DFT results

AlCu, slab cut parallel to the (11-20) plane, thickness ≈ 8 Å
functional: PBEsol
lattice parameter a: 4.040 Å
lattice parameter b: 4.768 Å
average nearest-neighbor distance: 2.479 Å
vertical distance between the top and bottom atoms: 7.033 Å

W3Mo (space group Cmmm, no. 65)
functional: PBE
lattice parameter a: 3.174 Å
lattice parameter b: 4.495 Å
c-axis lattice parameter: 9.002 Å

Ga3Al4P7 (space group R3m, no. 160)
functional: r2SCAN
lattice parameter a: 3.867 Å
c-axis lattice parameter: 66.28 Å

MgAs2O6 (space group P42/mnm, no. 136)
functional: PBEsol
lattice parameter a: 4.455 Å
c-axis lattice parameter: 8.661 Å
theoretical density: 5.220 g cm⁻³
average nearest-neighbor distance: 1.867 Å
smallest interatomic separation: 1.849 Å

lead sulfide (space group I4/mmm, no. 139), substitutional phosphorus on the sulfur site, 1-in-16 doping, with -0.5% equibiaxial strain parallel to (001)
functional: PBE
lattice parameter a: 4.228 Å
c-axis lattice parameter: 5.998 Å
average of the 6 shortest interatomic distances from the doping site: 2.935 Å
ΔV/V (per-atom volumes): -0.305 %

WVS4 (space group P-6m2), Cr substituting for W, 1 in 4
functional: PBE+D3(BJ)
lattice parameter a: 3.130 Å
c-axis lattice parameter: 11.81 Å
average of the 6 shortest interatomic distances from the doping site: 2.324 Å
ΔV/V (per-atom volumes): -1.271 %

Cd3Hg2SeTe4 (space group I-4m2, no. 119)
functional: r2SCAN
lattice parameter a: 4.597 Å
c-axis lattice parameter: 32.21 Å
theoretical density: 6.479 g cm⁻³
average nearest-neighbor distance: 2.793 Å
average bond length from Hg to its 4 closest atoms: 2.839 Å

Ga4TeSe2S (space group P3m1, no. 156)
functional: PBE+D3(BJ)
lattice parameter a: 3.824 Å
c-axis lattice parameter: 15.91 Å

CoC2N2S2 (space group C2/m, no. 12)
functional: rev-vdW-DF2
lattice parameter a: 10.21 Å
lattice parameter b: 3.567 Å
c-axis lattice parameter: 5.925 Å
theoretical density: 2.818 g cm⁻³
average nearest-neighbor distance: 1.406 Å
∠(a, c) of the conventional cell: 107.1 degrees
experiment: a = 10.612, b = 3.709, c = 6.14 Å (1.5 K, neutron powder diffraction, on the paper's own axes), density = 1.955 g/cm³

Hf3ZrO8 (space group Pmm2, no. 25), substitutional indium on the hafnium site (site 2 of 2), on 1 of 6 sublattice sites
functional: PBEsol
lattice parameter a: 3.591 Å
lattice parameter b: 7.195 Å
c-axis lattice parameter: 5.132 Å
average of the 4 shortest interatomic distances from the doping site: 2.102 Å
ΔV/V (per-atom volumes): 1.676 %

β-Sn3N4 (space group P63/m), O substituting for N (site 2 of 2), 1 in 16
functional: PBE
lattice parameter a: 9.016 Å
c-axis lattice parameter: 3.490 Å
average of the 3 shortest interatomic distances from the doping site: 2.158 Å
ΔV/V (per-atom volumes): -0.087 %

Bi2FeAlO6 (space group R3), Pb substituting for Bi (site 2 of 2), 1 in 6
functional: PBE
lattice parameter a: 5.526 Å
c-axis lattice parameter: 13.73 Å
average of the 6 shortest interatomic distances from the doping site: 2.568 Å
ΔV/V (per-atom volumes): -1.373 %